Calculated properties

Calculations on Al2H2O6Si [Pnma] with MS2 yield a formation energy from the elements of -2.46 eV per atom.
With vdW-DF2, we obtain for Mo2S3 [P21/m] a cell parameter a of 6.321 Å, a lattice constant b of 3.342 Å, a c of 8.980 Å and an angle between the a and c axes of 102.78 deg.
Calculations on defect chalcopyrite zinc indium telluride with vdW-DF2 yield a cell parameter a of 6.422 Å and a c of 13.001 Å. As measured, ZnIn2Te4 (I-4) has a = 6.122, c = 12.24 Å (defect chalcopyrite, 298 K).
With r²SCAN0, we obtain for 2H-WSe2 [P63/mmc] a formation energy from the elements of -0.65 eV per atom. When it is measured, the formation enthalpy is -185.5 kJ/mol (powder, 298.15 K, fluorine combustion calorimetry).
With HSEsol, we obtain for sillenite Bi12GeO20 a volume per atom of 15.5 A^3/atom. In experiments on it, the volume is 15.82 Å³/atom (diffraction).
Calculations on magnesium gallium sulfide [C2/c] with RPBE yield a cell parameter a of 13.328 Å, a lattice constant b of 23.129 Å, a c of 6.540 Å and an angle between the a and c axes of 107.95 deg.
With DFT-HSE06, we obtain for scacchite (manganous chloride) [R-3m] a calculated lowest direct bandgap of 5.29 eV.
Calculations on diaspore (aluminium oxide hydroxide) [Pnma] with RPBE yield an incompressibility of 123 GPa. In experiments on it, the bulk modulus is 145.3 GPa (ultrasonics by Haussühl).
Calculations on BaLa2O5Zn [I4/mcm] with PBE0 yield a volume per atom of 15.3 A^3/atom. Experimentally, it has a volume of 15.38 Å³/atom (diffraction).
With MS2, we obtain for tetraboron carbide [Cm] (remark: in the model cell's axes, which needn't be the real crystal's) an elastic stiffness constant C11 of 534 GPa, an elastic stiffness constant C12 of 104 GPa, an elastic stiffness constant C13 of 95.0 GPa, an elastic stiffness constant C33 of 590 GPa, an elastic stiffness constant C44 of 218 GPa and an elastic stiffness constant C66 of 201 GPa.
Calculations on MAX-phase CGeV2 with r²SCAN+rVV10 yield a G_iso of 111 GPa, an aggregate Young's modulus of 281 GPa, an isotropic Poisson ratio ν of 0.269, an elastic stiffness constant C11 of 308 GPa, an elastic stiffness constant C12 of 137 GPa and an elastic stiffness constant C13 of 154 GPa.
With HSEsol, we obtain for iridium(IV) selenide [Pnma] a calculated lowest direct bandgap of 1.15 eV.
Calculations on Ba3Ho2P4S16 [Pbcn] with HSEsol (remark: 4f levels left out) yield a calculated electronic band gap of 3.34 eV.
Calculations on orthorhombic silicon monophosphide with r²SCAN+D3 yield a cell parameter a of 3.510 Å, a lattice constant b of 20.463 Å and a c of 13.713 Å. In the lab, it shows a = 3.526, b = 20.563, c = 13.666 Å (single crystal, 293 K, single-crystal X-ray diffraction, on the paper's own axes).
Calculations on Bi2Ga4O9 [Pbam] with r²SCAN0 yield an incompressibility of 113 GPa. As measured, it has a bulk modulus of 102 GPa (synchrotron powder XRD in diamond anvil cell).
Calculations on ytterbium hexaboride [Pm-3m] with HSE06+D3 yield a Debye characteristic temperature of 640 K. In experiments on it, the Debye temperature is 265 K.
Calculations on α-Cs3Sb2Cl9 [P321] with BEEF-vdW yield a volume per atom of 36.6 A^3/atom. In the lab, it shows a volume of 33.68 Å³/atom (diffraction).
Calculations on cubic perovskite rubidium cobalt trifluoride with DFT-PBEsol yield a formation energy from the elements of -2.14 eV per atom.
With r²SCAN0, we obtain for chrysoberyl (beryllium aluminium oxide) a cell parameter a of 9.338 Å, a lattice constant b of 5.436 Å and a c of 4.395 Å. Experiment gives it a = 9.396, b = 5.471, c = 4.424 Å (298 K, diffraction, on the paper's own axes).
With PBE0, we obtain for Tl6SI4 [P4/mnc] (on the r2SCAN+rVV10 structure) a calculated lowest direct bandgap of 2.62 eV. In the lab, it shows a band gap of 2.04 eV (direct).
Calculations on beryllium orthosilicate [R-3] with revPBE+D3 yield a cell parameter a of 12.485 Å and a c of 8.261 Å. In the lab, it shows a = 12.45, c = 8.23 Å (phenakite).
Calculations on Ag6Mo10O33 [P-1] with B3LYP (remark: it relaxed far from the starting structure) yield a calculated lowest direct bandgap of 3.79 eV.
Calculations on hexagonal Laves phase Al2Hf with r²SCAN-L yield a formation energy from the elements of -0.49 eV per atom.
Calculations on lithium aluminium oxide [P4_12_12] with revPBE+D3 yield a formation energy from the elements of -2.70 eV per atom. In the lab, it shows a formation enthalpy of -1190 kJ/mol (298 K, Kubaschewski's thermochemical tables).